First-principles data

compound & symmetry & case & expt. & theory & remark & result \\
\hline
hexagonal TaNb$_{6}$N$_{7}$ & No. 187 & - & - & PET-MAD-S 1.6 (machine-learned potential) & - & ΔE$_{f}$ -1.37 eV/atom \\
cubic sodium tetrathioantimonate & No. 217 & - & - & HSE06@PBE & - & calculated band gap 2.99 eV \\
K4Cl3Br & R-3m & - & - & PBEsol & - & average volume per atom 31.5 Å³ per atom \\
calcite-type scandium orthoborate & - & shear strain of +1.2% between the [0001] and [1$\bar{1}$00] directions & - & SCAN & doubtful & hole effective mass (harmonic mean over directions) 1.743 m_e \\
AlI3 & - & sheet, +2% biaxial strain in its plane & - & HSE06 & - & VBM depth below vacuum 7.01 eV \\
wurtzite ZnS & P63mc & -2.4% biaxial strain in the (0001) plane, other dimensions held & unstrained ZnS (F-43m): static permittivity 8.9 (300 K, oscillator fit to infrared reflectivity) & PBEsol & - & total (electronic + ionic) dielectric constant 8.4 \\
cubic Al$_{3}$BN$_{4}$ & No. 215 & - & - & LDA & - & arithmetic mean of the Voigt and Reuss shear moduli 151.6 GPa; Young's modulus (Voigt–Reuss–Hill average) 376.1 GPa; c$_{11}$ 366.1 GPa; c$_{12}$ 179.5 GPa; c$_{44}$ 209.8 GPa \\
monoclinic RuTaO$_{4}$ & No. 14 & - & - & LAK & doubtful & density of electronic states g(E) within roughly 0.4 eV on either side of the Fermi level 0.325 states/eV per atom; spin polarization near the Fermi level -91.67 % \\
tetragonal Pb$_{3}$S$_{2}$Se & No. 139 & - & - & PBEsol & - & ΔE$_{f}$ -0.54 eV/atom \\
monoclinic ordered Zr$_{0.25}$Ti$_{0.75}$GeSi & No. 5 & - & - & PBE & doubtful: it includes the strain energy of another functional's geometry & ΔE$_{f}$ -0.47 eV/atom \\
monoclinic HfZr$_{2}$N$_{3}$ & No. 12 & Immm-ordered & - & r2SCAN & - & density of electronic states g(E) within roughly 0.4 eV on either side of the Fermi level 0.305 states/eV per atom \\
orthorhombic ordered Zr$_{0.5}$Ti$_{0.5}$N & No. 65 & (010) biaxial strain, ε = +0.5% & - & PBEsol & - & average volume per atom 10.7 Å³ per atom \\